Computed values

Crystal, Symmetry, System, experiment, Functional, Remark, Volume per atom [A^3/atom]
Ag4Cd2SiGeS8, Pm, -1% biaxial strain in the (001) plane, -, SevenNet-0 (machine-learned potential), -, 23.2
W2VS5Te, P3m1, -, -, LDA, doubtful, 17.7
wolframite-type MoMgO4, -, -, "MoMgO4 (C2/m): volume 13.23 Å³/atom (293 K, diffraction)", PBEsol, -, 10.8
orthorhombic Al6MoTi, No. 67, 8 GPa, -, r²SCAN, -, 14.4
rhombohedral SrHg4As2, No. 166, -, -, PBEsol, -, 24.4
orthorhombic N, No. 71, -, -, vdW-DF-cx, -, 20.6
hexagonal MnSr3N3, No. 176, FM ordering, -, r²SCAN, -, 19.2
rhombohedral Al3Pu, No. 166, +2.4% strain applied along the [11-20] axis, -, PBEsol, not the ground state, 18.9
tetragonal CrRaS2, No. 129, spin-unpolarized, -, r²SCAN, -, 23.4
monoclinic Cu2Pd7, No. 12, -, -, r²SCAN, -, 14.2
orthorhombic Ti2ZrBa3O9, No. 25, 3 GPa, -, PET-OMat-S+D3(BJ) (machine-learned potential), -, 13.5
Ce2O2S, P-3m1, +1% biaxial strain in the (0001) plane, -, SevenNet-l3i5 (machine-learned potential), -, 18.6
Al5PAs3Sb, C222, C2 order with 40% unlike pairs, -, r²SCAN, -, 23.6
rhombohedral Sb4SSeTe4, No. 160, -, -, r2SCAN+rVV10, -, 30.3
CsCuSe, P63/mmc, -, -, r2SCANh, -, 28.5
tetragonal Al2CuNiRu2, No. 99, -, -, PET-OMAD-S (machine-learned potential), -, 12.5